Computed values

Calculations on Nb31C32 (Pm-3m) with DFT-PBEsol yield an atomic volume of 11.1 A^3/atom.
With DFT-PBEsol, we obtain for the (021) surface of ZrGeSi (Cmcm) a surface formation energy of 1.48 J/m^2.
With DFT-r2SCAN, we obtain for Co2Ni3P3 (I4/mmm) a magnetic moment of 0.00 Bohr magnetons per atom.
Calculations on Mn7Co (Im-3m) with DFT-r2SCAN yield a calculated density of 6.58 g cm⁻³, an energy above the convex hull of competing phases of 66 meV per atom, a cohesive energy (E_coh) of 3.43 eV per atom and a Fermi-level density of states of 0.84 per eV per atom.
With r2SCAN+rVV10, we obtain for a (100)-oriented K2MgTiO4 surface (Pca21) a surface formation energy of 0.96 J/m^2.
Calculations on LiSbO3 (R-3) with DFT-r2SCAN yield a calculated density of 5.19 g cm⁻³ and an energy above the convex hull of competing phases of 30 meV per atom.
With DFT-r2SCAN, we obtain for CsZr6C4Bi3 (R-3m) a specific surface energy of the easiest face in its most favourable termination of 0.11 J/m^2 and a WF of the most easily formed facet in its most stable termination of 1.40 eV.
With DFT-r2SCAN, we obtain for a (210)-oriented PaCo2Al surface (Fm-3m) (remark: perhaps lowered by a distortion) a surface formation energy of 1.47 J/m^2.
With DFT-r2SCAN, we obtain for SrMnHf2S6 (C2/m) a bulk modulus B of 44 GPa.
Calculations on InAlP2 (P-4m2) with DFT-HSE06 yield a p-type Fermi surface complexity factor calculated with the HSE06 hybrid functional of 1.2, a m_h* in the lightest direction (HSE06) of 0.48 m_0, a maximum effective mass of holes over all directions with the HSE06 hybrid functional of 0.58 m_0, a minimum same-k energy spacing between the topmost valence band and the next near the valence band maximum in HSE06 of 0.05 eV, an assured hole Fermi surface complexity factor (HSE06) of 1.2 and an assured hole DOS mass m_dh calculated with the HSE06 hybrid functional of 0.59 m_0.
Calculations on a (111)-oriented face-centered cubic Sr surface with r2SCAN+rVV10 yield a surface formation energy of 0.37 J/m^2.
Calculations on RhPd4In4Ga (R3m) with HSE06+D3 yield a magnetic moment of 0.00 Bohr magnetons per atom.
With DFT-r2SCAN, we obtain for AcPaHf2N4 (R-3m) a Wulff-averaged surface energy of 1.26 J/m^2, a Wulff area ratio A_{hkl}/A_total for the dominant form of 45 %, a flatness of the Wulff construction of 1.22, an elongation of the equilibrium crystal habit of 1, a sphericity of the Wulff shape of 0.89 and a ΔE_f (5 nm particle) of -1.540 eV per atom.
With DFT-r2SCAN, we obtain for the (1-12) surface of LiCu5Mg3Zn4Al4Se16 (P1) a surface formation energy of 0.49 J/m^2.
Calculations on Cd16Ge15RuN32 (P1) with r2SCANh yield an E_f of -0.06 eV per atom.
With DFT-r2SCAN, we obtain for Sr2Nb2SiO7 (Pca21) an E_f of -3.03 eV per atom.
Calculations on HfGeAs (P4/nmm) with DFT-r2SCAN yield an E_f of -0.71 eV per atom.
With DFT-r2SCAN, we obtain for MoB4 (P63/mmc) a bulk modulus B of 289 GPa.
Calculations on ScTi2N3 (P4/nmm) with DFT-r2SCAN yield a calculated density of 5.02 g cm⁻³, an energy above the convex hull of competing phases of 25 meV per atom, a cohesive energy (E_coh) of 6.63 eV per atom and a Fermi-level density of states of 0.37 per eV per atom.
Calculations on Gd3Bi2O8 (Cm) with DFT-r2SCAN (remark: the magnetic order is undecided) yield a site magnetic moment (max.) of 6.87 Bohr magnetons, a saturation magnetic polarisation J_s of 0.00 T and an energy gain of the FM state over the most stable alternative spin configuration of -4 meV per magnetic atom.
Calculations on β-BiAsO4 with a fit to the RPA's screening (on r2SCAN's bands) yield a screening wave vector of 1.37 Å⁻¹.
Calculations on NiPdTe3 (P63mc) with r2SCAN+rVV10 yield an area-normalized exfoliation energy of 42.9 meV Å⁻² and an E_exf (no vdW term) of 20.7 meV Å⁻².
Calculations on MnF2 (Pca21) with r2SCAN+U yield a bulk modulus B of 97 GPa. As measured, MnF2 (P42/mnm) has a bulk modulus of 86 GPa.
With DFT-r2SCAN, we obtain for YGa2 (I41/amd) an E_f of -0.76 eV per atom. Measurements on YGa2 (P6/mmm) find a formation enthalpy of -204.3 kJ/mol (powder, high-temperature direct synthesis calorimetry).